First-principles data

PET-OMat-S (machine-learned potential) run on beta1-trinickel silicide(111) slab, 8.0 Å slab finished: surface energy σ = 1.9 J/m^2
LDA run on In₃GaTe₂Se₂(100) slab in C2, 8.2 Å slab finished: electron affinity (EA) = 4.6 eV
GGA-PBEsol run on M'-YTaO4 in P2/c, W substituting for Ta, 1 in 4 (remark: doubtful) finished: ΔE_sub = 3.6 eV
GGA-PBEsol run on K2RbAu3Sb2 in R3m finished: compression modulus = 21 GPa
GGA-PBEsol run on NbMo in Cmmm, with -1.5% equibiaxial strain applied parallel to (100) finished: DOS within ~0.4 eV of EF = 0.647 states/eV per atom
GGA-PBE run on Ti2AlC MAX phase in P63/mmc finished: a-axis lattice constant = 3.067 angstrom, lattice parameter c = 13.73 angstrom; vs experiment: a = 3.062, c = 13.668 Å (X-ray diffraction refinement)
GLLB-SC run on chalcopyrite copper aluminium diselenide in I4̄2d finished: theoretical bandgap = 2.5 eV; vs experiment: band gap 2.67 eV (chalcopyrite, 298 K)
PBE+D3(BJ) run on TlGaSeTe in P3̄m1, two-dimensional structure, 1L (remark: doubtful) finished: WF = 4.7 eV
GGA-PBE run on IrMoO₅(010) slab in Amm2, 9.9 Å slab finished: WF = 5.3 eV
GGA-PBE run on WMoGe₂Si₂(100) slab in C2/m, 4.0 Å slab finished: surface energy σ = 1.7 J/m^2
PBE0 run on In₅AlSb₆ in Pmm2, neutral Al antisite on the In site (site 2 of 3), 24-atom host supercell (remark: doubtful: the step to a band edge, which was taken from another method's bands, may not hold here) finished: theoretical max. energy gap near EF = 1.412 eV, theoretical energy of the lowest unoccupied state relative to the highest occupied state = 1.412 eV
GGA-PBE run on InAlSb₂ in P4̄m2 finished: a-axis lattice constant = 4.538 angstrom, lattice parameter c = 6.431 angstrom
GGA-PBEsol run on Ba₃TaTi₂O₉ in P4/mmm, neutral O vacancy (site 4 of 4), 30-atom host supercell finished: DOS within ~0.4 eV of EF = 0.324 states/eV per atom
SevenNet-0 (machine-learned potential) run on PdNiGeSi in P2₁/m, neutral Ge vacancy, pure-element reservoirs, 32-atom supercell finished: formation energy E_f = 1.2 eV
GGA-PBEsol run on B20 manganese monosilicide(001) slab, 4.5 Å slab finished: WF = 4.5 eV
LDA run on Rb2TeBr5Cl in I4mm finished: highest phonon frequency at q = 0 for the cell used in the calculation = 251.3 cm-1
GGA-PBEsol run on ScCu₃In₂O₆(010) slab in C2/m, 4.9 Å slab finished: electron affinity (EA) = 3.9 eV
PET-MAD-S 1.6 (machine-learned potential) run on InGaS₃ in R3c finished: mean atomic volume = 20 A^3/atom
GGA-PBE run on Sr2Cu3NiAs4 in C222 finished: DOS within ~0.4 eV of EF = 0.422 states/eV per atom, formation energy referenced to the I4/mmm phases of SrNi₂As₂ and SrCu₂As₂ = 6.076 meV atom⁻¹
WC run on SrLiFeO3 in P2/m finished: DOS within ~0.4 eV of EF = 0.210 states/eV per atom, electron spin polarization in an energy window around EF = -98.27 %, largest atomic spin magnetic moment = 2.540 μ_B
MACE-MPA-0 (machine-learned potential) run on Lu2PBi in R-3m finished: heat of formation = -1.1 eV/atom
GGA-PBEsol run on zirconium titanate(100) slab in I4̄m2, 5.8 Å slab (remark: doubtful: it includes the strain energy of another functional's geometry) finished: surface energy σ = 0.9 J/m^2
LDA run on Hf₄CN(010) slab in Cmmm, 3.8 Å slab (remark: doubtful: it includes the strain energy of another functional's geometry) finished: surface energy σ = 2.6 J/m^2
PW91 run on CoNi₃Si₈ in Pm3̄m, neutral Si antisite on the Ni site, pure-element reservoirs, 24-atom supercell (remark: doubtful: it includes the strain energy of another functional's geometry) finished: formation energy E_f = 3.2 eV